Computed values

Compound; Space group; System; Method; Remark; Volume [A^3/atom]; measured
beta-elemental tin; -; -; PET-MAD-S 1.6 (machine-learned potential); -; 27.6; volume = 27.06 Å³/atom (298 K, diffraction)
GaAlN₂; No. 156; -; r2SCAN; -; 10.9; -
AlB₇N₈; No. 44; -; GFN1-xTB (tight binding); doubtful: it relaxed to a cell whose proportions differ from the given one's by over 8%; 10.8; -
AlGaSb₂; No. 115; -; PET-OMAD-S (machine-learned potential); -; 28.8; -
GaTiO₃; No. 148; -; PBEsol; -; 10.1; -
CuBiSe₂; No. 166; -; SevenNet-0 (machine-learned potential); -; 22.8; -
B2NP; P-6m2; at 3 GPa; r2SCAN+rVV10; -; 12.1; -
Si₄Ge₃Sn; No. 6; (001) plane strained biaxially by -1%; PBEsol; -; 22.2; -
VNiF; No. 160; -; PBE; -; 11.6; -
Ta₃VO₁₀; No. 6; under an applied pressure of 3 GPa; LDA; -; 12.6; -
VCoNiSi₆; No. 107; (001) plane strained biaxially by +2%; MACE-MPA-0 (machine-learned potential); -; 14.1; -
NiMo₂; No. 164; -; PBEsol; -; 13.9; -
AuSn₈Sb; No. 21; (001) plane strained biaxially by +0.75%; PBE; -; 28.5; -
Se₅Te; No. 5; (010) plane strained biaxially by +1.5%; LDA; -; 25.0; -
4H-ZnS; P63mc; -4.5% biaxial strain in the (0001) plane; PBE; -; 18.9; unstrained ZnS (4-layer polytype, P63mc): volume = 19.81 Å³/atom (diffraction)
trititanium aluminide (Ti₃Al); No. 194; -0.5% [0001] uniaxial strain; EAM (force field); -; 17.2; unstrained Ti3Al (P63/mmc): volume = 16.72 Å³/atom (300 K, diffraction)